Computed values

According to PBEsol, Hf substituting for V in MgCuVO4 [Cmcm] (1 in 4) has a calculated largest E_g near the Fermi energy of 1.302 eV and a calculated ε(lowest unoccupied) − ε(highest occupied) of 0.000 eV. At the DD-r2SCANH level, neutral O in an interstitial position in BaSrNCl [R3m] (28 atoms per supercell) shows a calculated largest E_g near the Fermi energy of 3.133 eV and a calculated ε(lowest unoccupied) − ε(highest occupied) of 3.133 eV. At the HSE12s level, Al6C3N2 [R-3m] shows a calculated largest E_g near the Fermi energy of 0.383 eV and a calculated ε(lowest unoccupied) − ε(highest occupied) of 0.383 eV. At the HSE06 level, As replacing Te (site 2 of 3) in Cd4HgSe2Te3 [Cm] (1 out of 9) shows a calculated largest E_g near the Fermi energy of 0.567 eV and a calculated ε(lowest unoccupied) − ε(highest occupied) of 0.000 eV. Experiment gives undoped SiO2 (quartz, P3121) a band gap of 9.0 eV (approximate). At the HSE06 level, H replacing O in low cristobalite (SiO2) (1 out of 32) shows a calculated largest E_g near the Fermi energy of 3.546 eV, a calculated ε(lowest unoccupied) − ε(highest occupied) of 2.856 eV, a M_tot per cell of 1 μB and a largest atomic spin magnetic moment of 0.140 μB. According to DSH, In7AlP7As [Pm] has a calculated largest E_g near the Fermi energy of 1.496 eV and a calculated ε(lowest unoccupied) − ε(highest occupied) of 1.496 eV. According to PBE0@PBE, MgCd3ZnTe5 [Cm] has a calculated largest E_g near the Fermi energy of 2.293 eV and a calculated ε(lowest unoccupied) − ε(highest occupied) of 2.293 eV. According to HSE06, a neutral vacancy on the In sublattice (site 1 of 2) in In2Ga2Al3P7 [R3m] (42 atoms per supercell) (remark: doubtful: the run may have ended in a false, metastable or unconverged electronic or spin state) has a calculated largest E_g near the Fermi energy of 0.485 eV, a calculated ε(lowest unoccupied) − ε(highest occupied) of 0.000 eV, a M_tot per cell of 0.500 μB and a largest atomic spin magnetic moment of 0.474 μB. At the r2SCAN+D4 level, Bi replacing Cu (site 2 of 2) in BaCu3O4 [Cmmm] (1 out of 12) (remark: doubtful: the moment doesn't fit the electron count, so bands are partly filled on this k-mesh) shows a calculated largest E_g near the Fermi energy of 0.428 eV and a calculated ε(lowest unoccupied) − ε(highest occupied) of 0.000 eV. At the r2SCAN level, a neutral Se-on-Sn antisite (next to 4 S and 2 Se) in VSn3S6Se2 [Cm] (24-atom cell) shows a calculated largest E_g near the Fermi energy of 0.360 eV and a calculated ε(lowest unoccupied) − ε(highest occupied) of 0.360 eV. According to HSE06, YGa2AlN4 [Pmm2] has a calculated largest E_g near the Fermi energy of 2.806 eV and a calculated ε(lowest unoccupied) − ε(highest occupied) of 2.806 eV. According to HSE06, Pt replacing Be in orthorhombic BeSiN2 (1 out of 8) has a calculated largest E_g near the Fermi energy of 2.692 eV, a calculated ε(lowest unoccupied) − ε(highest occupied) of 1.522 eV, a M_tot per cell of 2 μB and a largest atomic spin magnetic moment of 0.950 μB. According to HSE06+D3(BJ), a neutral vacancy on the Te sublattice (site 5 of 9) in Bi5SbTe9 [P3m1] (45 atoms per supercell) has a calculated largest E_g near the Fermi energy of 0.669 eV and a calculated ε(lowest unoccupied) − ε(highest occupied) of 0.669 eV. According to HSE06, Cd replacing Cu (site 2 of 3) in ScCu2InO4 [C2/m] (1 out of 8) has a calculated largest E_g near the Fermi energy of 1.596 eV and a calculated ε(lowest unoccupied) − ε(highest occupied) of 0.000 eV. At the DD-r2SCANH level, a neutral vacancy on the Na sublattice (8-fold site) in cryolite (Na3AlF6) (40 atoms per supercell) shows a calculated largest E_g near the Fermi energy of 9.659 eV, a calculated ε(lowest unoccupied) − ε(highest occupied) of 3.463 eV, a M_tot per cell of 1 μB and a largest atomic spin magnetic moment of 0.836 μB. According to HSE06, a neutral vacancy on the S sublattice (site 3 of 8) in Cd3Hg2Zn3S8 [P3m1] (48 atoms per supercell) has a calculated largest E_g near the Fermi energy of 1.514 eV and a calculated ε(lowest unoccupied) − ε(highest occupied) of 1.514 eV. According to r2SCAN, TiSiO4 [F-43m] has a calculated largest E_g near the Fermi energy of 4.580 eV and a calculated ε(lowest unoccupied) − ε(highest occupied) of 4.580 eV. In the lab, Cu2ZnSiTe4 (I-42m) shows a band gap of 1.47 eV (stannite, 300 K, direct). According to DSH, stannite-type Cu2ZnSiTe4 has a calculated largest E_g near the Fermi energy of 1.248 eV and a calculated ε(lowest unoccupied) − ε(highest occupied) of 1.248 eV. According to HSE06, Na substituting for Ca (4-fold site) in Ca3SnF2 [Cmcm] (1 in 12) has a calculated largest E_g near the Fermi energy of 1.271 eV, a calculated ε(lowest unoccupied) − ε(highest occupied) of 0.000 eV, a M_tot per cell of 1 μB and a largest atomic spin magnetic moment of 0.200 μB. At the HSE06 level, In replacing Mg (site 2 of 3) in Mg3HgZn2S6 [Cm] (1 out of 9) shows a calculated largest E_g near the Fermi energy of 2.422 eV and a calculated ε(lowest unoccupied) − ε(highest occupied) of 0.000 eV. According to HSE06+D3(BJ), a neutral O interstitial in ZrTi4S10 [P-3m1] (45-atom cell) has a calculated largest E_g near the Fermi energy of 0.454 eV and a calculated ε(lowest unoccupied) − ε(highest occupied) of 0.454 eV. According to HSE06, Pb2SnSeTe2 [P3m1] has a calculated largest E_g near the Fermi energy of 0.766 eV and a calculated ε(lowest unoccupied) − ε(highest occupied) of 0.766 eV. At the HSE06 level, N replacing O in Pb2OClI [C2/m] (1 out of 6) (remark: doubtful) shows a calculated largest E_g near the Fermi energy of 1.385 eV. Experiment gives undoped Ag2CdSiS4 (Pmn21) a band gap of 2.56 eV (powder, diffuse reflectance). At the HSE06 level, Co replacing Cd in wurtz-stannite Ag2CdSiS4 (1 out of 4) shows a calculated largest E_g near the Fermi energy of 2.259 eV, a calculated ε(lowest unoccupied) − ε(highest occupied) of 2.259 eV, a M_tot per cell of 3 μB and a largest atomic spin magnetic moment of 2.605 μB.